dicalcium silicide (Ca2Si) (Fm-3m)
functional: PBEsol
formation energy: -0.46 eV/atom
observed: Ca2Si (Pnma): formation enthalpy -168 kJ/mol (powder, 298 K, Knudsen effusion mass spectrometry and microbalance)

VRe2Al (Fm-3m)
functional: r2SCAN
theoretical band gap: 0.00 eV

Ca3Ir8B6 (Fmmm)
functional: r2SCAN
formation energy: -0.70 eV/atom

RbFeS2 (C2/c)
functional: r2SCAN+rVV10
largest atomic moment: 3.24 μB
magnetisation: 0.00 T
observed: ordered moment 1.8 μB (powder, for Fe, neutron diffraction)

Li7Co3O10 (C2/m)
functional: r2SCAN+U
volume: 8.0 Å³/atom

BaYAgTe3 (Cmcm)
functional: HSE06
theoretical least direct gap: 1.68 eV

EuSeO3 (P-1)
functional: r2SCAN
volume: 17.5 Å³/atom

Th2PuAl2 (P4/mbm)
functional: PBE
volume: 27.1 Å³/atom

Ca2HgPb (Fm-3m)
functional: PBE
theoretical band gap: 0.00 eV

rubidium hexafluoroscandate (Rb3ScF6) (Fm-3m)
functional: PBE0
volume: 20.3 Å³/atom

chromium diselenide (CrSe2) (Pnnm)
functional: r2SCAN
density: 5.92 g/cm³
energy above competing phases: 40 meV/atom
cohesive energy: 3.50 eV/atom
states at Fermi level: 0.13 per eV per atom

CaBr2·2H2O (C2/m)
functional: r2SCAN+D3
formation energy: -1.51 eV/atom